tetragonal La2CoO4 (I4/mmm) was studied in r2SCAN+U, where its V/N equals 13.7 Å3/atom. When La2CoO4 (Cmce) is measured, the volume is 13.50 Å³/atom (diffraction).